DFT results

Y₂Ni₃ZnGe₄ (space group P4̄m2, no. 115), under 16 GPa pressure; r2SCAN meta-GGA; volume per atom 14.6 Å^3/atom
copper sulfate (CuSO₄) (space group I4̄, no. 82); GW (G0W0 from HSE06) (remark: doubtful: the cells may be in different spin or electronic states, so their differences needn't come from the stated change); calculated electronic band gap 5.90 eV
VMoS₂Se₂ (space group R3m, no. 160); r2SCAN+D3(BJ); magnetic moment per atom 0.15 μB per atom
RbReF₆ (space group Fm3̄m, no. 225); DFT (PBEsol); maximum spin magnetic moment on a single atom 1.588 μ_B
Ni3Cu2 (space group R-3m); MACE-MPA-0 (machine-learned potential); volume per atom 11.3 Å^3/atom
zincblende cadmium selenide (space group F4̄3m, no. 216), +2.4% (110) biaxial strain; GW (G0W0 from HSE06); calculated Eg (direct) 1.622 eV [expt.: unstrained CdSe (sphalerite, F-43m): band gap 1.7 eV (300 K, direct)]
rocksalt lithium hydride; DFT (PBEsol); lattice constant a 3.973 Å; density 0.842 g/cm^3; mean NN distance 1.986 Å [expt.: a = 4.08 Å (NaCl type, 298 K), density 0.78 g/cm³ (288 to 293 K)]
Ta2WCo9 (space group R3m); MACE-MPA-0 (machine-learned potential) (remark: without LO-TO splitting); highest optical phonon frequency at Γ 280 cm-1
KYHfTiO6 (space group F-43m), at 8 GPa; vdW-DF; CBM effective mass 0.51 m_e
Pd₄Zn₃Ag₂ (space group Immm, no. 71), constrained to the Pd₄Cd₃Ag₂ lattice; r2SCAN meta-GGA; mean NN distance 2.730 Å; average distance from the Zn site to its 12 nearest neighbors 2.881 Å
Rh₆Pt (space group C2/m, no. 12); r2SCAN meta-GGA; enthalpy of formation -0.01 eV per atom
In2Ga2ZnCuO8 (space group Pm), +1% uniaxial strain along [010]; PBEsol+DMFT; maximum long-time d-shell magnetic moment in the paramagnetic phase 0.927 μ_B; largest instantaneous d-shell magnetic moment 0.967 μ_B
Hf2TaV3C4 (space group P-3m1), on the lattice of Ti2TaV3C4; r2SCAN meta-GGA; mean NN distance 2.076 Å; average distance from the Hf site to its 3 nearest neighbors 2.139 Å
Hf₂TiPd₂Ni₂Sb₄ (space group Pm, no. 6); r2SCAN-L; density of electronic states g(E) within roughly 0.4 eV on either side of the Fermi level 0.395 states/eV per atom
Sr2NiO2Cl2 (space group I4/mmm), spins ferromagnetic; DFT (PBEsol); magnetic moment per atom 0.09 μB per atom
Ta2PdS6 (space group C2/m), +1.5% biaxial strain in the (001) plane, other dimensions held; HISS; calculated electronic band gap 0.78 eV [expt.: Ta2PdS6 (C2/m): band gap 0.82 eV (nanostructure, 3 layers)]
cobalt chloride (CoCl₂) (space group Fm3̄m, no. 225); DFT-LDA (remark: not the ground state); volume per atom 16.9 Å^3/atom [expt.: CoCl2 (R-3m): volume 21.09 Å³/atom (diffraction)]
Ni₅AgIn₉ (space group P31m, no. 157), (0001) in-plane biaxial strain of +2%, no out-of-plane cell relaxation; HSE06 hybrid DFT; calculated electronic band gap 0.00 eV
V₂PdHgS₄ (space group P312, no. 149); PET-MAD-S 1.6 (machine-learned potential); softest optical mode frequency at q = 0 (negative if unstable) -33.01 cm-1
FeZnPb₂O₆ (space group R3, no. 146); r2SCAN meta-GGA; density of electronic states g(E) within roughly 0.2 eV on either side of the Fermi level 0.181 states/eV per atom; spin polarisation near the Fermi level -82.47 %; maximum spin magnetic moment on a single atom 3.977 μ_B
PdNi₅Te₆Se₂ (space group R3m, no. 160); SevenNet-0 (machine-learned potential); volume per atom 21.5 Å^3/atom
Zr₆C (space group P3̄1m, no. 162); DFT (PBEsol); elastic constant C33 175.2 GPa; elastic constant C44 42.00 GPa; isotropic Poisson ratio (VRH) 0.304; longitudinal acoustic velocity (polycrystalline average) 5.133 km/s; transverse elastic wave velocity in the polycrystal 2.722 km/s; Debye temperature from elastic constants 331.3 K
AlGa (space group Cmcm, no. 63); DFT-LDA (remark: doubtful); density of electronic states g(E) within roughly 0.2 eV on either side of the Fermi level 0.529 states/eV per atom; avg. Fermi velocity vF 10.43 10⁵ m/s
Ta₃Cr₅ (space group Cmmm, no. 65); revTPSS; calculated electronic band gap 0.00 eV